Simulation summary

trigonal CdHgS₂ (space group P3m1), +1% uniaxial deformation along [0001] by PET-MAD-S 1.6 (machine-learned potential) → atomic volume 25.9 Å³ per atom
hexagonal As₃Ga₃MgMn₆ (space group P6̄m2), +1.6% equibiaxial strain in (0001) by PET-OMat-S (machine-learned potential) → atomic volume 14.7 Å³ per atom
Sn2SSe (space group R-3m), -1% biaxial strain in the (11-20) plane by PBE → atomic volume 26.5 Å³ per atom
zinc-blende SeZn (space group F4̄3m), -2.4% uniaxial deformation along [110] by Stillinger-Weber (force field) → atomic volume 22.6 Å³ per atom [experiment: unstrained SeZn (F-43m): volume = 22.76 Å³/atom (diffraction)]
HoB2 (space group P6/mmm), +2% biaxial strain in the (0001) plane by PBE+U (remark: doubtful: the cell isn't fully relaxed) → atomic volume 12.6 Å³ per atom [experiment: unstrained HoB2 (P6/mmm): volume = 11.85 Å³/atom (diffraction)]
Pb2GeSiO8 (space group Cmm2) by PET-MAD-S 1.6 (machine-learned potential) → atomic volume 11.1 Å³ per atom
monoclinic IrNa₃Ni₂O₆ (space group C2/m) by PBE+U → atomic volume 10.9 Å³ per atom
monoclinic BiGa₂N₁₂Sc₈Y (space group C2/m) by PET-OMat-S (machine-learned potential) → atomic volume 12.1 Å³ per atom
tetragonal AsCuHg (space group P4/nmm), under 1.5 GPa by PET-OMAD-S (machine-learned potential) → atomic volume 17.5 Å³ per atom
MgGa2Se4 (space group I-42m) by PET-OMat-S (machine-learned potential) → atomic volume 26.1 Å³ per atom
monoclinic GeN₈Si₅ (space group Pm), -1.6% equibiaxial strain in (001) by GFN1-xTB (tight binding) → atomic volume 11.4 Å³ per atom
GeSi2N4 (space group P21/m), +1.6% biaxial strain in the (001) plane by PBE → atomic volume 11.6 Å³ per atom
monoclinic As₃In₅N₂ (space group C2) by PET-MAD-S 1.6 (machine-learned potential) → atomic volume 22.3 Å³ per atom
monoclinic MoSe₈V₃ (space group C2/m), -1.6% equibiaxial strain in (001) by PBEsol → atomic volume 18.0 Å³ per atom
PtSi (space group P63/mmc), at 12 GPa by PBE → atomic volume 15.2 Å³ per atom [experiment: PtSi (Pnma) at ambient pressure: volume = 14.79 Å³/atom (diffraction)]
hexagonal Co₃HfP₂ (space group P6/mmm) by PBE → atomic volume 12.3 Å³ per atom
trigonal Bi₂CdSi (space group P3m1) by MACE-MPA-0 (machine-learned potential) → atomic volume 35.6 Å³ per atom
wurtzite GaN by PBEsol → atomic volume 11.4 Å³ per atom [experiment: volume = 11.52 Å³/atom (diffraction)]
zinc-blende SiSn by MS2 → atomic volume 27.0 Å³ per atom
tetragonal H₈InN₄Rb (space group P4/n) by PBEsol → atomic volume 11.2 Å³ per atom
orthorhombic CoFe₂Pt (space group Pmmm) by PBE → atomic volume 12.8 Å³ per atom
tetragonal As₃Ca₂Cd₃ (space group P4mm) by r²SCAN → atomic volume 23.3 Å³ per atom
Sn2Ge3Si3 (space group Pm) by GFN1-xTB (tight binding) → atomic volume 25.2 Å³ per atom
tetragonal O₉Re₂W (space group P4/mmm) by PBEsol → atomic volume 13.5 Å³ per atom
trigonal SSe₃W₂ (space group P3m1) by rev-vdW-DF2 → atomic volume 19.9 Å³ per atom
hexagonal MgN₂Sn (space group P6̄m2) by PBEsol → atomic volume 12.9 Å³ per atom
tetragonal AsMg₂RbSe (space group I4̄m2), -1.5% equibiaxial strain in (001) by PBEsol → atomic volume 31.1 Å³ per atom
rock-salt ZrN (space group Fm-3m) by PET-MAD-S 1.6 (machine-learned potential) → atomic volume 12.2 Å³ per atom [experiment: volume = 11.99 Å³/atom (diffraction)]
tetragonal CoMnO₆Sr₂ (space group P4/mmm), -1% uniaxial deformation along [110] by PBEsol → atomic volume 10.8 Å³ per atom
wurtzite InN (space group P6₃mc), -1.2% equibiaxial strain in (0001) by GFN1-xTB (tight binding) → atomic volume 17.2 Å³ per atom [experiment: unstrained InN (P63mc): volume = 15.39 Å³/atom (diffraction)]
TiMo2 (space group Fmmm), +0.5% biaxial strain in the (010) plane by EAM (force field) → atomic volume 16.3 Å³ per atom
orthorhombic HfNbO₈Ta₂ (space group Imm2), +1.6% equibiaxial strain in (100) by r²SCAN → atomic volume 12.3 Å³ per atom